Simulation summary

compound & symmetry & system & functional & remark & result & expt. \\
\hline
B2 N1 P1 & P$\bar{4}$m2, #115 & - & r2SCAN & - & bulk modulus 231 GPa & - \\
Co1 F6 K2 Ni1 & Fm$\bar{3}$m, #225 & - & PBE+U & - & magnetization M 0.10 μ_B/atom & - \\
stannite-type Cu$_2$FeSnSe$_4$ & - & - & PBEsol & - & ΔE$_f$ -0.21 eV/atom & formation enthalpy = -254 kJ/mol (298.15 K, calorimetry of direct synthesis from the elements) \\
Al1 In2 N5 Sc2 & R3m, #160 & - & LDA & - & ΔE$_f$ -1.19 eV/atom & - \\
Ag1 Bi1 Cs2 F6 & Fm$\bar{3}$m, #225 & - & PET-OMAD-S (machine-learned potential) & without LO-TO splitting & maximum zone-center phonon frequency (no LO-TO splitting) 448 cm^-1 & - \\
Ni1 Si4 Ti3 & Pm, #6 & -4.5% biaxial strain parallel to (100), zero out-of-plane strain & MACE-MPA-0 (machine-learned potential) & - & strain energy per atom 64.22 meV per atom; ⟨σ$_∥$⟩ (tension positive) -18.21 GPa & - \\
Mo1 Se4 W1 & - & two-dimensional (2D) nanosheet, +1% in-plane biaxial strain & PBE0@PBE & - & electron affinity (EA) 3.29 eV & - \\
In4 S3 Se1 & P$\bar{3}$m1, #164 & 17% unlike-species pairs, P$\bar{3}$m1 ordering & PBE+D3(BJ) & - & volume per atom 26.9 Å³/atom & - \\